{"formula": "tetragonal In2AlMg", "sg": "I-4m2", "case": "+3% biaxial strain parallel to (001)", "xc": "LAK", "calculated band gap [eV]": 0.00}
{"formula": "tetragonal NiPtCo2Mo2", "sg": "P4/mmm", "xc": "DFT-PBEsol", "V/N [Å^3/atom]": 12.8}
{"formula": "hexagonal CaSiTeO6", "sg": "P-6c2", "case": "+4.5% [0001] uniaxial strain", "xc": "r2SCAN+D3(BJ)-ATM", "total energy per atom referenced to zero strain [meV atom⁻¹]": 11.12, "uniaxial normal stress (compression negative) [GPa]": 6.528}
{"formula": "tetragonal PdAu2Cr", "sg": "P4/mmm", "xc": "HSE12", "remark": "without LO-TO splitting", "maximum zone-center phonon frequency (no LO-TO splitting) [cm⁻¹]": 203}
{"formula": "orthorhombic Ag5NaAu2", "sg": "Cmmm", "xc": "DFT-PBEsol", "shear sound speed (polycrystalline) [km/s]": 1.668, "Debye temperature Θ_D from the average sound velocity [K]": 217.1}
{"formula": "Pb4SSe2Te", "sg": "R3m", "case": "+3% biaxial strain in the (11-20) plane", "xc": "DFT-HSE06", "remark": "without LO-TO splitting", "maximum zone-center phonon frequency (no LO-TO splitting) [cm⁻¹]": 201}
{"formula": "WAuNi2", "sg": "I-4m2", "xc": "MACE-MPA-0 (machine-learned potential)", "G_VRH [GPa]": 73.47, "Hill-averaged Young's modulus [GPa]": 199.8, "C11 [GPa]": 267.8, "C12 [GPa]": 214.4, "C13 [GPa]": 203.9, "C33 [GPa]": 375.4}
{"formula": "orthorhombic Ag4AuRh", "sg": "Pmmm", "xc": "optB86b-vdW", "average DOS within approximately ±0.2 eV of the Fermi level [states/eV per atom]": 0.620, "degree of spin polarisation around E_F [%]": -22.97, "largest atomic spin magnetic moment [μB]": 0.380}
{"formula": "WC-type HfS", "xc": "DFT (LDA)", "average DOS within approximately ±0.2 eV of the Fermi level [states/eV per atom]": 0.071}
{"formula": "trigonal SnSi2Ge3", "sg": "P3m1", "case": "-1% biaxial strain parallel to (0001)", "xc": "DFT-PBEsol", "V/N [Å^3/atom]": 23.2}
{"formula": "monoclinic Hf2S3Te", "sg": "Pm", "xc": "rev-vdW-DF2", "remark": "doubtful: it includes the strain energy of another functional's geometry", "ΔE_f [eV/atom]": -1.48}
{"formula": "tetragonal InCu2Mg3", "sg": "P4/mmm", "case": "+0.75% biaxial strain parallel to (001)", "xc": "DFT-r2SCAN", "volumetric mass density [g/cm3]": 4.886, "mean nearest-neighbour (NN) spacing [Å]": 2.775, "shortest center-to-vertex distance in the In coordination polyhedron [Å]": 3.121}
{"formula": "orthorhombic HgCs2ClBr3", "sg": "Immm", "case": "(100) plane strained biaxially by +1%, remaining dimensions unchanged", "xc": "r2SCAN+rVV10+SOC", "total energy per atom referenced to zero strain [meV atom⁻¹]": 1.048, "average in-plane stress (σ_xx + σ_yy)/2 (tensile > 0) [GPa]": 0.435}
{"formula": "monoclinic RhBa4AsBrCl", "sg": "P2/m", "xc": "DFT-r2SCAN", "calculated direct band gap [eV]": 1.268}
{"formula": "cubic CaBa2H6", "sg": "Fm-3m", "xc": "PET-OMAD-S+D3(BJ) (machine-learned potential)", "remark": "without LO-TO splitting", "maximum zone-center phonon frequency (no LO-TO splitting) [cm⁻¹]": 1232}
{"formula": "orthorhombic IrY2Si", "sg": "Amm2", "xc": "DFT-HSE06", "average DOS within approximately ±0.2 eV of the Fermi level [states/eV per atom]": 0.487, "mean Fermi velocity ⟨v_F⟩ [10⁵ m/s]": 3.842}
{"formula": "hexagonal Zn4AuTi", "sg": "P6/mmm", "xc": "rMS-RPBEl", "average DOS within approximately ±0.2 eV of the Fermi level [states/eV per atom]": 0.494}
{"formula": "monoclinic Al2Se3", "sg": "Cc", "xc": "HISS", "calculated direct band gap [eV]": 3.467, "lab value": "band gap 3.1 eV"}
{"formula": "Mo3Rh2Co", "sg": "P-6m2", "xc": "DFT (LDA)", "average DOS within approximately ±0.2 eV of the Fermi level [states/eV per atom]": 1.006, "degree of spin polarisation around E_F [%]": -5.74, "largest atomic spin magnetic moment [μB]": 0.395}
{"formula": "rhombohedral Al3ZnHf2", "sg": "R-3m", "xc": "DFT-HSE06", "V/N [Å^3/atom]": 17.0}
{"formula": "Mn2RhB2", "sg": "Cmmm", "xc": "vdW-DF-cx", "magnetic moment [μB/atom]": 1.11}
{"formula": "tetragonal FeLa3Ge", "sg": "P4mm", "case": "keeping the La3FeSn lattice", "xc": "DFT-r2SCAN", "⟨d⟩ from the Ge site to its 12 NNs [Å]": 3.713}
{"formula": "tetragonal AgLa5", "sg": "P4/mmm", "case": "+3% biaxial strain parallel to (110)", "xc": "DFT-HSE06", "calculated band gap [eV]": 0.00}
{"formula": "Mo2CoB2", "sg": "Immm", "xc": "DFT-r2SCAN", "unit-cell parameter a [Å]": 3.155, "lattice parameter b [Å]": 4.538, "c lattice constant [Å]": 7.078, "volumetric mass density [g/cm3]": 8.930, "mean nearest-neighbour (NN) spacing [Å]": 2.087, "lab value": "a = 3.166, b = 4.568, c = 7.091 Å (powder XRD, on the paper's own axes)"}
{"formula": "tetragonal Al3MoY4", "sg": "I4/mmm", "xc": "PET-OMat-S (machine-learned potential)", "G_VRH [GPa]": 31.72, "Hill-averaged Young's modulus [GPa]": 82.20, "C11 [GPa]": 123.0, "C12 [GPa]": 20.76, "C13 [GPa]": 57.41, "C33 [GPa]": 86.03}
{"formula": "tetragonal InMgBr2Cl", "sg": "P4/mmm", "case": "+2% [110] uniaxial strain", "xc": "DFT-PBEsol", "total energy per atom referenced to zero strain [meV atom⁻¹]": 1.189, "uniaxial normal stress (compression negative) [GPa]": 0.733}
{"formula": "BaCd2O3", "sg": "Immm", "xc": "DFT-r2SCAN", "V/N [Å^3/atom]": 15.6}
{"formula": "tetragonal YAl5", "sg": "P4/mmm", "xc": "DFT-PBEsol", "remark": "doubtful", "average DOS within approximately ±0.2 eV of the Fermi level [states/eV per atom]": 0.460}
{"formula": "trigonal Hg2ZnSeTe2", "sg": "P3m1", "xc": "DFT-PBEsol", "ΔE_f [eV/atom]": -0.24}
{"formula": "tetragonal Al2CS", "sg": "P-4m2", "xc": "PBE0", "calculated band gap [eV]": 1.84}
{"formula": "rhombohedral BiCd2ScO6", "sg": "R3", "case": "keeping the ScZn2BiO6 lattice", "xc": "DFT-HSE06", "calculated direct band gap [eV]": 3.330}
{"formula": "NiAu2In", "sg": "P4/mmm", "xc": "DFT-HSE06", "V/N [Å^3/atom]": 16.6}